Compound	Space group	System	Method	Remark	Result	measured
wurtzite InAs	P63mc	+3% uniaxial strain along [0001], other dimensions held	PBE0	-	calculated VBM–CBM gap 0.9 eV	InAs (wurtzite, P63mc): band gap 0.44 eV (nanostructure, 300 K, polarized photocurrent spectroscopy)
rhombohedral Pd6In intermetallic	R-3	-	HISS	-	DOS near E_F (about ±0.2 eV) 0.525 states/eV per atom	-
orthorhombic VCo4Ga3 intermetallic	Cmmm	33% unlike-species pairs, Cmmm ordering	DFT (PBEsol)	-	DOS near E_F (about ±0.4 eV) 0.751 states/eV per atom; spin polarization near the Fermi level 18.60 %; largest local magnetic moment (spin contribution) 0.519 Bohr magnetons; total energy with respect to the I4/mmm-ordered phase 20.05 meV per atom	-
monoclinic vanadium cobalt selenide (V4CoSe8)	C2/m	-	hybrid DFT (HSE06)	-	calculated VBM–CBM gap 0.0 eV	-
tetragonal Cd4SSe2Te	P-4m2	-0.5% axial strain in the [001] direction	DFT (r2SCAN)	-	V/N 29 A^3/atom	-
CoCu11	C2/m	-	PBEsol+SOC	-	DOS near E_F (about ±0.4 eV) 0.525 states/eV per atom; largest local magnetic moment (spin contribution) 1.275 Bohr magnetons; highest atom-resolved orbital moment m_L in absolute value 0.133 Bohr magnetons	-
Sr3Ga2SnGe	Imm2	-	PET-OMat-S (machine-learned potential)	without LO-TO splitting	maximum zone-center phonon frequency (no LO-TO splitting) 236 cm-1	-
TaNbN2	Imm2	+2.4% biaxial strain in the (001) plane	DFT (PBEsol)	-	DOS near E_F (about ±0.2 eV) 0.057 states/eV per atom; E_strain 28.04 meV per atom; mean in-plane stress σ_∥ (positive = tensile) 17.29 GPa	-
trigonal strontium iron selenide (SrFe2Se6)	P-31m	at p = 1 GPa	DFT (PBEsol)	doubtful: the cells may differ in a second way, such as a distortion that only some of them made, so their differences needn't come from the stated change	net magnetic moment μ 0.3 μ_B/atom	-
MoTe2	P-6m2	at 2 GPa	DFT-LDA	-	V/N 24 A^3/atom	MoTe2 (P63/mmc) at ambient pressure: volume 24.96 Å³/atom (diffraction)
orthorhombic cesium uranium titanium telluride (CsUTiTe5)	Pmma	(001)-plane biaxial strain: +0.8%	DFT (PBEsol)	-	net magnetic moment μ 0.2 μ_B/atom	-
CO2	P42/mnm	-	hybrid DFT (HSE06)	-	calculated VBM–CBM gap 8.4 eV	-
L10 PtCo	-	(001)-plane biaxial strain: -2.25%	DFT-LDA	-	V/N 12 A^3/atom	unstrained PtCo (P4/mmm): volume 13.34 Å³/atom (diffraction)
orthorhombic AlGa2P2As	Pmm2	-	TM	doubtful: it includes the strain energy of another functional's geometry	formation energy per atom -0.4 eV/atom	-
Sc2TeSe	R3m	R3m order with 55% unlike pairs	DFT (PBEsol)	-	DOS near E_F (about ±0.4 eV) 0.535 states/eV per atom; relative energy vs. the R3m ordering with 40% heteroatomic pairs 31.95 meV per atom	-
orthorhombic BaSeBr	Immm	-	PET-MAD-S 1.6 (machine-learned potential)	-	V/N 37 A^3/atom	-
ScGe3O6H3	R3m	-	SCAN	-	average electron effective mass 0.87 m_0	-
triclinic C4H5BrIN3	P-1	-	rVV10	-	bulk elastic modulus 15 GPa	-
YPt2Ge2	P4/nmm	at 3 GPa	DFT (r2SCAN)	doubtful: it relaxed to a cell whose proportions differ from the given one's by over 8%	min. optical phonon freq. at Γ (imag. as negative) 49.12 cm-1	-
monoclinic zirconium titanium selenide (Zr4TiSe5)	C2/m	-	SevenNet-0 (machine-learned potential)	-	min. optical phonon freq. at Γ (imag. as negative) 45.28 cm-1	-
orthorhombic Cu2PbGeO4	I222	-	DFT (r2SCAN)	-	formation energy per atom -1.1 eV/atom	-
trigonal SnSiTe3	P-31m	-	DFT-LDA	-	calculated VBM–CBM gap 0.0 eV	-
triclinic C2INO	P-1	-	r2SCAN+D3(BJ)	-	formation energy per atom 0.0 eV/atom	-
triclinic C12H12N2Te2	P-1	ε = +3% along [001], all other strain components zero	r2SCAN+rVV10	-	directionally averaged hole effective mass (harmonic mean) 1.382 m_0; E_strain 0.510 meV per atom; tension-positive uniaxial stress 0.464 GPa	-
tetragonal Pd4CuNiIn6 intermetallic	I4/mmm	-	MS-PBEl	-	DOS near E_F (about ±0.4 eV) 0.296 states/eV per atom	-
orthorhombic Na3BrI2	Imm2	-	PET-OMat-S (machine-learned potential)	-	G_VRH 2.09 GPa; aggregate Young's modulus Y (VRH) 5.91 GPa; ν_H 0.415; polycrystalline P-wave velocity 2.337 km s⁻¹; v_t (polycrystal) 0.893 km s⁻¹; Debye temperature derived from elastic moduli 86.36 K	-
cubic Nb7Ni intermetallic	Im-3m	-	hybrid DFT (HSE06)	-	formation energy per atom 0.0 eV/atom	-
tetragonal SnRaLiNaTe4	I-4	-	TASK	-	directionally averaged hole effective mass (harmonic mean) 1.026 m_0	-
monoclinic rubidium lead bromide (Rb2PbBr4)	C2/m	-	DFT (r2SCAN)	-	directionally averaged hole effective mass (harmonic mean) 1.613 m_0	-
triclinic C20H10N4S2	P-1	at p = 3 GPa	B3LYP	-	calculated minimum direct band gap 1.646 eV	-
SrZrO3	Pnma	+3% biaxial strain in the (100) plane, other dimensions held	DFT (r2SCAN)	doubtful	directionally averaged hole effective mass (harmonic mean) 7.333 m_0	-
trigonal Ti4Mg2CN	P-3m1	-3% axial strain in the [0001] direction	PET-OMAD-S (machine-learned potential)	-	E_strain 6.415 meV per atom; tension-positive uniaxial stress -4.915 GPa	-